Simulation summary

Q: What does PET-OMAD-S (machine-learned potential) give for the (101) surface plane of rutile WO2 (P42/mnm) (7.1 Å thick)?
A: The surface energy per unit area is 1.5 J/m2.

Q: What does HSE12+SOC give for the (10-10) surface plane of Ba2MgF6 (P-3m1) (19.9 Å thick)?
A: The computed min. direct gap is 7.292 eV.

Task: estimate the DFT-PBEsol result for a tin-for-aluminum substitution in NbCo3Ni3Al (Amm2) (1-in-4 replacement).
Answer: electronic DOS in a window of about ±0.4 eV centered on the Fermi energy 1.045 states/eV per atom, spin polarization near the Fermi level -32.96 %, total spin moment per cell 9.777 μ_B and highest spin magnetic moment among all atomic sites 0.860 μ_B

Q: What does LAK give for the (010) surface of Ba3MgGe2 (Ibam) (23.0 Å film) (remark: doubtful: it includes the strain energy of another functional's geometry)?
A: The surface energy per unit area is 0.4 J/m2.

Q: What does r²SCAN+rVV10 give for Fe substituting for Ir in Ti3IrO (I4/mcm) (1 in 8)?
A: The substitution energy is 2.2 eV.

Q: What does DFT-r2SCAN give for a neutral tellurium vacancy defect (site 3 of 8) in ordered HgS0.1Se0.1Te0.8 (P1) (supercell size: 40 atoms)?
A: The avg. 1NN radial relaxation around the defect (+ outward, − inward) is -0.442 Å and the maximum host-atom displacement is 3.132 Å.

Task: estimate the SevenNet-0 (machine-learned potential) result for ordered Al1.5In0.5O3 (C2/m).
Answer: Voigt–Reuss–Hill shear modulus 69.46 GPa, polycrystalline Young's modulus (Hill) 182.2 GPa, largest normal-mode wavenumber at the simulation cell's Brillouin-zone center 871.6 cm⁻¹, Poisson's ratio (Voigt–Reuss–Hill average) 0.311, polycrystalline longitudinal sound velocity 7.294 km s⁻¹ and transverse elastic wave velocity in the polycrystal 3.817 km s⁻¹

Task: estimate the PET-OMat-S (machine-learned potential) result for InGaAlSb3 (Amm2).
Answer: Voigt–Reuss–Hill shear modulus 15.18 GPa, polycrystalline Young's modulus (Hill) 40.43 GPa, Poisson's ratio (Voigt–Reuss–Hill average) 0.332, polycrystalline longitudinal sound velocity 3.110 km s⁻¹, transverse elastic wave velocity in the polycrystal 1.560 km s⁻¹ and Debye characteristic temperature from elastic data 176.8 K

Q: What does DFT (LDA) give for the (10-10) surface plane of WCoGe (P-62m) (20.7 Å thick) (remark: doubtful: it includes the strain energy of another functional's geometry)?
A: The surface energy per unit area is 3.0 J/m2.

Q: What does DFT-HSE06 give for the (100) surface plane of ordered GaP0.75Sb0.25 (I-42m) (8.4 Å thick) (remark: doubtful: the cells may differ in a second way, such as a distortion that only some of them made, so their differences needn't come from the stated change)?
A: The computed Eg is 0.2 eV.

Q: What does v2-sregTM give for ordered La3AsSe0.5S1.5 (C2/m)?
A: The electronic DOS in a window of about ±0.4 eV centered on the Fermi energy is 0.463 states/eV per atom.

Task: estimate the revTPSS result for a chromium-for-aluminum substitution in NiAs-type AlAs (P63/mmc) (1-in-18 replacement) (remark: doubtful: it includes the strain energy of another functional's geometry).
Answer: substitution energy 0.3 eV

Task: estimate the DD-r²SCANH result for a neutral nitrogen vacancy defect in SrTaNO2 (I4cm) (supercell size: 40 atoms) (remark: doubtful: the moment doesn't fit the electron count, so bands are partly filled on this k-mesh).
Answer: computed max. energy gap near EF 1.456 eV, computed energy gap between occupied and unoccupied states 0.000 eV, total spin moment per cell 2 μ_B and highest spin magnetic moment among all atomic sites 0.172 μ_B
Experiment gives undoped SrTaNO2 (alloy, I4/mcm) a band gap of 2.16 eV (diffuse reflectance).

Task: estimate the DFT-HSE06 result for a neutral Ni-on-Fe antisite (next to 7 Fe, 4 Ga and 3 Ni) in Fe4NiGa2 (R-3m) (28-atom cell).
Answer: electronic DOS in a window of about ±0.4 eV centered on the Fermi energy 0.338 states/eV per atom, spin polarization near the Fermi level -35.37 %, total spin moment per cell 43.49 μ_B and highest spin magnetic moment among all atomic sites 3.069 μ_B

Q: What does DFT (LDA) give for a neutral nickel vacancy defect (site 1 of 3) in MoNi7 (P-6m2) (Mo-rich environment, 24 atoms per supercell) (remark: doubtful: it includes the strain energy of another functional's geometry)?
A: The E_f is 1.8 eV.

Task: estimate the SevenNet-0 (machine-learned potential) result for a chromium-for-magnesium substitution (4-fold site) in Mg3BN3 (P63/mmc) (1-in-18 replacement).
Answer: substitution energy 1.2 eV